{"formula": "C32H30N4O4", "sg": "#2", "xc": "r²SCAN+rVV10 shifted to the HSE06 gap", "refractive index extrapolated to infinite wavelength": 1.71, "optical permittivity ε_opt": 2.91, "n at 589 nm": 1.74, "birefringence Δn at long wavelengths": 0.103, "birefringence at 589 nm": 0.113, "Abbe's number": 30}
{"formula": "chalcopyrite cadmium germanium arsenide", "xc": "r²SCAN+rVV10 shifted to the HSE06 gap", "refractive index extrapolated to infinite wavelength": 3.64, "optical permittivity ε_opt": 13.2, "n at 589 nm": 4.68, "birefringence Δn at long wavelengths": 0.109, "birefringence at 589 nm": 0.144, "direct absorption edge (α = 1 μm⁻¹) [eV]": 0.76, "experiment": "refractive index 3.58 (chalcopyrite), electronic permittivity 12.405 (chalcopyrite, in the basal plane), size of the birefringence 0.1167 (at 2880 nm, optically positive, prism)"}